DFT results

Calculations on zinc-blende aluminium phosphide (space group F-43m) (at 3 GPa) with GGA-PBEsol yield a shear modulus (Hill average) of 45.70 GPa, a Young's modulus (Hill average) of 118.8 GPa, an elastic constant C11 of 138.7 GPa, an elastic constant C12 of 78.76 GPa and an elastic constant C44 of 60.63 GPa.
Calculations on half-Heusler HfPtGe (space group F-43m) with LDA yield an energy of formation of -1.01 eV/atom.
Calculations on In2BP2As (space group I-4m2) with vdW-DF-C09 yield an energy of formation of 0.10 eV/atom.
With GGA-PBE, we obtain for Pt (space group Fm-3m) a volume of 15.6 Å³/atom. When it is measured, the volume is 15.08 Å³/atom (diffraction).
Calculations on TiNiSi (space group F-43m) (at 10 GPa) with GGA-PBEsol yield a lattice constant a of 5.420 Å, a density of 5.617 g/cm³, a mean distance to the nearest neighbour of 2.347 Å, a shortest distance from Ti to its first shell of neighbours of 2.347 Å, a longest distance from Ti to its first shell of neighbours of 2.347 Å and a change in volume of -5.097 %.
With BLYP, we obtain for CdPbSnSe3 (space group P3m1) a mean electron mass of 0.23 m_e.
With MACE-MPA-0 (machine-learned potential), we obtain for NiCuIn (space group I4mm) a volume of 14.5 Å³/atom.
With LDA, we obtain for hcp yttrium (space group P6_3/mmc) a lowest optical phonon at the zone centre (negative if imaginary) of 86.31 cm⁻¹.
Calculations on GaAl2PSb2 (space group Cm) with PET-MAD-S 1.6 (machine-learned potential) yield a lowest optical phonon at the zone centre (negative if imaginary) of 66.20 cm⁻¹, a mean lattice thermal conductivity at 300 K of 23.62 W/(m K) and a mean lattice thermal conductivity at 300 K with a single isotope of each element of 24.14 W/(m K).
Calculations on zirconium mononitride (ZrN) (space group P6_3/mmc) with r²SCAN (remark: doubtful) yield a mean Fermi velocity of 4.652 10⁵ m/s.
With rSCAN, we obtain for wurtzite indium(III) phosphide a volume of 25.6 Å³/atom. Experimentally, InP (F-43m) has a volume of 25.27 Å³/atom (diffraction).
Calculations on Ti2RhCu (space group P4mm) with r²SCAN (remark: doubtful: the average over energy may be far from the value at the Fermi level itself, and can even change the other way) yield a density of states within about 0.2 eV of the Fermi level of 0.755 states/eV per atom.
With GGA-PBE, we obtain for InAl2SbAs2 (space group I-4m2) a bulk modulus of 54 GPa.
With HSE06@PBE, we obtain for α-quartz SiO2 (space group P3121) (-1.2% biaxial strain in the (0001) plane) a calculated band gap of 7.74 eV. Experiment gives unstrained SiO2 (quartz, P3121) a band gap of 9.0 eV (approximate).
Calculations on cadmium telluride (CdTe) with HSE03 yield a calculated smallest direct gap of 1.274 eV. When CdTe (F-43m) is measured, the band gap is 1.5 eV (sphalerite, at Γ).
Calculations on SnSiO4 (space group I-4) with r²SCAN yield a volume of 17.9 Å³/atom.